* NbAlN2 [P-3m1], +1.2% biaxial strain in the (0001) plane: DFT-r2SCAN (remark: doubtful) average band velocity magnitude at EF 4.534 10⁵ m/s
* Cs2VPbBr6 [Fm-3m]: DFT-PBE largest local magnetic moment (spin contribution) 2.458 Bohr magnetons
* LuPd3 [Pm-3m]: DFT-r2SCAN mean density of states in a window of roughly ±0.2 eV centred on EF 0.488 states/eV per atom, average band velocity magnitude at EF 4.655 10⁵ m/s, Hill shear modulus 60.01 GPa, Hill-averaged Young's modulus 158.3 GPa, C11 199.0 GPa, C12 119.4 GPa
* KMo2O4 [Fd-3m]: DFT-PBE (remark: not the ground state; doubtful) mean density of states in a window of roughly ±0.4 eV centred on EF 0.659 states/eV per atom, spin polarization near the Fermi level 66.79 %
* TiMo₃N₄ [P6̄m2], biaxial ε∥ = +2%, (112̄0) plane: DFT-r2SCAN strain component in the direction normal to (112̄0) -1.134 %
* h-boron nitride [P6₃/mmc], [0001] axis strained uniaxially by -0.8%: DFT (LDA) calculated lowest direct band-gap energy E_dir 3.367 eV [experimental value: BN (hexagonal (layered), P63/mmc): smallest direct gap 6.42 eV (film, 300 K, photocurrent excitation spectroscopy)]
* FeMoAs₂ [Pmn2₁], biaxial ε∥ = -4.5%, (100) plane: DFT-PBE maximum first-shell bond length around molybdenum 2.556 angstrom, strain component in the direction normal to (100) 6.045 %
* Al₂NP [P3m1], at a pressure of 5 GPa: HSEsol calculated VBM–CBM gap 0.22 eV
* Ti₄Nb₃Al₉ [P4/mmm], biaxial ε∥ = -2%, (001) plane: revTPSS calculated VBM–CBM gap 0.00 eV
* GaAl₅As₆ [P3m1]: DFT-PBEsol electron effective mass m* 0.09 m_e
* Hf₃Sn₃N₈ [R3̄m]: MACE-MPA-0 (machine-learned potential) formation energy per atom -0.73 eV atom⁻¹
* SnGe₃O₈ [C2/m]: rigid-ion Morse (force field) V/N 10.0 Å³/atom
* CsInCl₄ [P4₂/nmc], biaxial ε∥ = -2.25%, (001) plane: PET-OMat-S (machine-learned potential) V/N 40.1 Å³/atom
* manganese chromite [Fd3̄m], keeping the CuCr₂O₄ lattice: revTPSS magnetization M 0.15 μ_B/atom [experimental value: unstrained MnCr2O4 (spinel, Fd-3m): saturation moment per atom 0.171 μB (net moment below Curie temperature, conical spiral structure)]
* CuGaS2 [P4/mmm], +1% uniaxial strain along [001]: DFT-PBEsol V/N 15.4 Å³/atom [experimental value: unstrained CuGaS2 (I-42d): volume 18.75 Å³/atom (diffraction)]
* NbW6MoPt4 [Pm]: SevenNet-l3i5 (machine-learned potential) Hill shear modulus 41.08 GPa, Hill-averaged Young's modulus 117.6 GPa
* BaSrNb2O6 [P4/mmm]: LAK (remark: doubtful) mean density of states in a window of roughly ±0.2 eV centred on EF 0.258 states/eV per atom
* MgCu₂ZnO₄ [P3m1]: SevenNet-0 (machine-learned potential) minimum optical phonon frequency ω_min at the Γ point (imaginary modes negative) 48.51 cm⁻¹
* VNbCN [R3m]: BLYP mean density of states in a window of roughly ±0.2 eV centred on EF 0.448 states/eV per atom, average band velocity magnitude at EF 4.365 10⁵ m/s
* CeCo₂SnGe [I4mm]: DFT-PBE mass density 8.137 g/cc, mean NN distance 2.522 angstrom, lattice parameter a 4.204 angstrom, unit cell dimension c 10.38 angstrom, mean distance between the cerium site and the 12 closest atoms 3.215 angstrom
* wurtzite gallium(III) nitride, biaxial ε∥ = +1.2%, (112̄0) plane: DFT-PBEsol (remark: doubtful) average in-plane stress (tensile positive) 4.733 GPa
* ThGeO4 [I41/a]: r2SCAN+D3(BJ) electron effective mass m* 0.68 m_e
* ZrTiMo₂Si₄ [Pmm2]: DFT-r2SCAN V/N 15.7 Å³/atom
* Fe₃Co₂Ni [P4/mmm], biaxial ε∥ = +0.5%, (100) plane: MACE-MPA-0 (machine-learned potential) E(ε) − E(0) 0.326 meV atom⁻¹, average in-plane stress (tensile positive) 0.908 GPa
* NaLiPd₆ [C2/m], biaxial ε∥ = -1%, (001) plane: DFT-PBEsol mean density of states in a window of roughly ±0.2 eV centred on EF 1.183 states/eV per atom, E(ε) − E(0) 1.579 meV atom⁻¹, average in-plane stress (tensile positive) -1.603 GPa
* BaSrHfRuO₆ [F4̄3m]: MACE-MPA-0 (machine-learned potential) minimum optical phonon frequency ω_min at the Γ point (imaginary modes negative) -38.02 cm⁻¹
* Zr₂N₂O [I4/mmm]: DFT-PBE incompressibility 148 GPa
* defect chalcopyrite cadmium gallium selenide [I4̄], biaxial ε∥ = -1.5%, (001) plane: DFT-PBE strain component in the direction normal to (001) 1.607 %
* indium [C2/m]: DFT-PBEsol mass density 7.451 g/cc, mean NN distance 3.292 angstrom, lattice parameter a 5.712 angstrom, unit-cell parameter b 3.322 angstrom, unit cell dimension c 8.328 angstrom, conventional unit cell angle β 103.7 ° [experimental value: In (I4/mmm): density 7.28 g/cm³ (298 K, from structural data)]
* copper dialuminide [Cmmm]: DFT-PBEsol mass density 4.559 g/cc, mean NN distance 2.683 angstrom, lattice parameter a 3.880 angstrom, unit-cell parameter b 11.63 angstrom, unit cell dimension c 3.792 angstrom, mean distance between the aluminum site and the 12 closest atoms 2.726 angstrom [experimental value: CuAl2 (θ, I4/mcm): density 4.36 g/cm³]
* Cu₂CdGeTe₄ [I4̄], biaxial ε∥ = -0.75%, (110) plane: DFT-PBE unit cell dimension c 12.31 angstrom, mass density 5.809 g/cc, mean NN distance 2.623 angstrom, shortest bond length from Ge to its first coordination sphere 2.686 angstrom, maximum first-shell bond length around germanium 2.695 angstrom, strain component in the direction normal to (110) 0.647 % [experimental value: unstrained Cu2CdGeTe4 (stannite, I-42m): density 6.12 g/cm³ (300 K, X-ray)]
* PdRuSi₂ [P2₁/m]: PET-OMat-S (machine-learned potential) Hill shear modulus 81.93 GPa, Hill-averaged Young's modulus 211.6 GPa